Calculated properties

- CaB6 (Pm-3m): RPBE incompressibility 143 GPa; vs experiment: bulk modulus 170 GPa (powder, synchrotron XRD in a diamond anvil cell at room temperature)
- pyrite-type NiS2: vdW-DF2 incompressibility 69 GPa; vs experiment: bulk modulus 109 GPa (vaesite, linear P-V fit to 4 GPa, static compression)
- β-Ga2O3 (C2/m): PBEsol, Reuss's bound at 300 K, on the crystal relaxed again in that incompressibility 163 GPa; vs experiment: bulk modulus 185 GPa (β, Voigt average from measured single-crystal stiffnesses)
- rock-salt BaO (Fm-3m): BLYP incompressibility 64 GPa; vs experiment: bulk modulus 74.06 GPa (298 K, isothermal)
- ZnCr2O4 (Fd-3m): r2SCAN+rVV10 incompressibility 205 GPa; vs experiment: bulk modulus 183.1 GPa (spinel)
- CsMnBr3 (P6_3/mmc): PBE+D3 incompressibility 15 GPa
- C15 ZrMo2 (Fd-3m): r2SCAN+rVV10 incompressibility 200 GPa; vs experiment: bulk modulus 200.4 GPa (C15 Laves, polycrystal, sample with 5% Mo, corrected for porosity, ultrasonic pulse-echo)
- FeV2O4 (Fd-3m): rev-vdW-DF2 incompressibility 189 GPa